Computed values

According to EAM (force field), Pd2ZrMg [#63] (remark: doubtful: it relaxed to a cell whose proportions differ from the given one's by over 8%) has an average volume per atom of 19.1 Å^3/atom.
According to HSE06, RbCdInI4Br2 [C2] has an average volume per atom of 43.3 Å^3/atom.
According to PBEsol, Ruddlesden-Popper TiSr2O4 [#139] has an average volume per atom of 13.4 Å^3/atom. Experiment gives it a volume of 13.58 Å³/atom (diffraction).
According to PET-MAD-S 1.6 (machine-learned potential), Au2CuSn4 [C2/m] has an average volume per atom of 22.7 Å^3/atom.
At the r2SCAN level, CrW2NbN2 [#99] shows an average volume per atom of 11.5 Å^3/atom.
According to r2SCAN, FeRhLa2Si4 [#6] has an average volume per atom of 18.5 Å^3/atom.
At the PBEsol level, MnCrVTi [#216] shows an average volume per atom of 12.3 Å^3/atom.
According to SevenNet-0 (machine-learned potential), InAl2Co3Ir3Hf3 [#44] has an average volume per atom of 15.5 Å^3/atom.
According to HSE06, Pd3Sc2Mg [#123] has an average volume per atom of 17.4 Å^3/atom.
At the r2SCAN level, SrMgZn2Ge2 [P-3m1] shows an average volume per atom of 20.8 Å^3/atom.
At the HISS level, Ga2NiSc [#63] shows an average volume per atom of 15.2 Å^3/atom. In the lab, it shows a volume of 15.59 Å³/atom (diffraction).
At the SevenNet-l3i5 (machine-learned potential) level, AgW5 [#65] shows an average volume per atom of 16.4 Å^3/atom.
According to PBEsol, RuNbO4 [P-421m] has an average volume per atom of 10.9 Å^3/atom.
According to WC, Zn4Mg2Se4TeS [#8] has an average volume per atom of 23.9 Å^3/atom.
According to r2SCAN, AlNbZrC [#187] has an average volume per atom of 15.8 Å^3/atom.
According to SevenNet-0 (machine-learned potential), pyrite-type PbO2 [#205] has an average volume per atom of 13.6 Å^3/atom. As measured, PbO2 (P42/mnm) has a volume of 13.88 Å³/atom (diffraction).
At the PBEsol level, BiAg2Ca2Sb [#26] shows an average volume per atom of 24.8 Å^3/atom.
According to vdW-DF3-opt1, Se [#221] has an average volume per atom of 22.1 Å^3/atom. Experiment gives Se (P21/c) a volume of 29.25 Å³/atom (150 K, diffraction).
According to LDA, Co4W2Si3Ge [Amm2] has an average volume per atom of 12.2 Å^3/atom.
At the PBEsol level, CoPd2GeSb7 [P1] shows an average volume per atom of 22.3 Å^3/atom.
At the OFR2 level, Sc6O4N [#5] shows an average volume per atom of 12.1 Å^3/atom.
According to PBEsol, ordered Cd0.75Zn0.25Te0.5Se0.5 [#5] has an average volume per atom of 29.2 Å^3/atom.
At the r2SCAN level, Sn8NiMn3 [#89] (remark: not the ground state) shows an average volume per atom of 20.8 Å^3/atom.
At the HSE06 level, ordered Zn0.5Cd0.25Hg0.25Te0.75Se0.25 [#8] shows an average volume per atom of 30.5 Å^3/atom.